First-principles data

Ni7PdSi8(1-10) (P-1), spin polarisation off by r²SCAN => E_surf 1.76 J m⁻²
orthorhombic neodymium manganite by r2SCAN+U => ρ_calc 6.80 g/cm³, E_hull (compound itself excluded from the hull) -59 meV atom⁻¹
CaGaGe (P63/mmc) by r²SCAN => volume 22.1 Å^3/atom [experimental value: volume = 22.31 Å³/atom (diffraction)]
Mg8Mn3O11 (R-3m) by r2SCAN+U (remark: without LO-TO splitting) => highest Γ-point phonon frequency 689 1/cm